DFT results

HSE gives hexagonal Hf2S in No. 194 (remark: doubtful) an average DOS within approximately ±0.2 eV of the Fermi level of 0.335 states/eV per atom.
r²SCAN gives trigonal Mg3Pb2Pd4 in No. 164 an average DOS within approximately ±0.2 eV of the Fermi level of 0.283 states/eV per atom.
Experimentally, Kr (solid, Fm-3m) at ambient pressure has a refractive index of 1.346 (at 546.1 nm, solid at the triple point). HSE06+D3 predicts that Kr in Fm-3m (at 4 GPa) has a strong optical absorption onset E_onset at 10 μm⁻¹ of 9.755 eV, a 589 nm reflectivity of 4.622 %, a real part of the complex refractive index at 589 nm of 1.548, an absorption index k at 589 nm of 0.000, a real part of the complex refractive index at 193 nm of 1.654 and an absorption index k at 193 nm of 0.000.
r²SCAN predicts that orthorhombic Co2PuSi2 in No. 69 has an average DOS within approximately ±0.4 eV of the Fermi level of 0.731 states/eV per atom, a spin polarisation in the vicinity of the Fermi level of -3.86 % and a maximum atom-resolved spin moment of 4.913 Bohr magnetons.
HSE gives orthorhombic IrTa4Zn3 in No. 47 an enthalpy of formation of -0.2 eV/atom.
When unstrained O12Sc6W (R-3) is measured, the volume is 11.66 Å³/atom (diffraction). MACE-MPA-0 (machine-learned potential) gives rhombohedral O12Sc6W in No. 148 (ε_[1-100] = -2%, uniaxial) an average volume per atom of 12 A^3/atom.
EV93 gives orthorhombic HfS3Sr in No. 63 a CBM effective mass of 0.37 m_0.
HSE predicts that tetragonal BaBiFSe2 in No. 129 (ε_[110] = +1%, uniaxial) has a calculated energy gap of 1.1 eV.
WC gives Al2PAs in P-3m1 an average DOS within approximately ±0.4 eV of the Fermi level of 0.195 states/eV per atom.
GGA-PBEsol gives hexagonal Cu5Mo in No. 189 (using the MoNi5 cell parameters) an average distance from each atom to its closest neighbor of 2.480 Å and an average distance from the Cu site to its 12 nearest neighbors of 2.499 Å.
vdW-DF-cx predicts that CaLaIr4As4 in P4/mmm has an average DOS within approximately ±0.2 eV of the Fermi level of 0.513 states/eV per atom.
GGA-PBEsol gives tetragonal CdMgS4SnZn in No. 82 a CBM effective mass of 0.51 m_0.